First-principles data

Compound, Space group, System, Theory, Result, experimental value
tetragonal Si₂GeSn, P4̄m2, "Al incorporated on the Si sublattice, 1 in 16", r2SCAN, lattice constant a 4.084 Å; lattice constant c 5.824 Å; mean distance from the doped site to its 4 nearest neighbours 2.547 Å; change in volume per atom 0.544 %, -
halite (NaCl), -, -, PBEsol, lattice constant a 5.594 Å; density 2.217 g/cm³; mean distance to the nearest neighbour 2.797 Å; mean distance from Cl to its 6 nearest neighbours 2.797 Å, "a = 5.64 Å (298 K), density 2.16 g/cm³ (face-centred cubic)"
21R-SiC, -, "B incorporated on the Si sublattice (site 3 of 7), 14.3% B", PBEsol, lattice constant a 3.064 Å; lattice constant c 52.40 Å; mean distance from the doped site to its 4 nearest neighbours 1.919 Å; change in volume per atom -2.960 %, -
WC-type TaC, -, "O incorporated on the C sublattice, 1 in 18", PBEsol, lattice constant a 3.020 Å; lattice constant c 2.865 Å; mean distance from the doped site to its 6 nearest neighbours 2.303 Å; change in volume per atom -0.230 %, -
HfOs₂ Laves phase, -, "Ti incorporated on the Hf sublattice, 1 in 12", PBE, lattice constant a 5.201 Å; lattice constant c 8.556 Å; mean distance from the doped site to its 16 nearest neighbours 3.067 Å; change in volume per atom -0.453 %, -
P2-NaCoO₂, P6₃/mmc, -, PBE, lattice constant a 2.928 Å; lattice constant c 10.49 Å; density 4.858 g/cm³; mean distance to the nearest neighbour 2.055 Å; shortest distance between two atoms 1.955 Å, -
tetragonal SiO₂, I4̄, "Ge incorporated on the Si sublattice, 1 in 12", PBE, lattice constant a 8.857 Å; lattice constant c 5.078 Å; mean distance from the doped site to its 4 nearest neighbours 1.749 Å; change in volume per atom 0.139 %, -
monoclinic AsSb₃STe₂Se₃, Cm, -, PBEsol, lattice constant a 14.39 Å; lattice constant b 3.971 Å; lattice constant c 9.637 Å, -